crystal; space group; theory; mean atomic volume [A^3/atom]; measured
Pt2Zn; C2/m, monoclinic; DFT-r2SCAN; 15; -
C12H24N2O6S2V; P1, triclinic; r2SCAN+rVV10; 9; -
EuNp(PO4)2; P-1, triclinic; r2SCAN+U; 12; -
Cu5O4(PO4)2; Pc, monoclinic; DFT-r2SCAN; 11; Cu5O4(PO4)2 (P21/c): volume = 11.51 Å³/atom (diffraction)